Simulation summary

As measured, unstrained CdK4Cl6 (R-3c) has a volume of 28.19 Å³/atom (diffraction).
Q: What does DFT (PBEsol) give for CdK₄Cl₆ in R3̄c (ε_biax = +1.5% in the (0001) plane)?
A: The cell volume per atom is 28.6 Å3/atom.

Q: What does r2SCAN meta-GGA give for Cu₂NiTaTi in P4/nmm?
A: The cell volume per atom is 13.6 Å3/atom.

Task: estimate the PET-OMat-S (machine-learned potential) result for Li₃PS₄ in I4̄2m.
Answer: cell volume per atom 19.8 Å3/atom

Q: What does HSE06 hybrid DFT give for Al2InAs3 in Cmc21 (-1.5% uniaxial strain along [001])?
A: The cell volume per atom is 24.4 Å3/atom.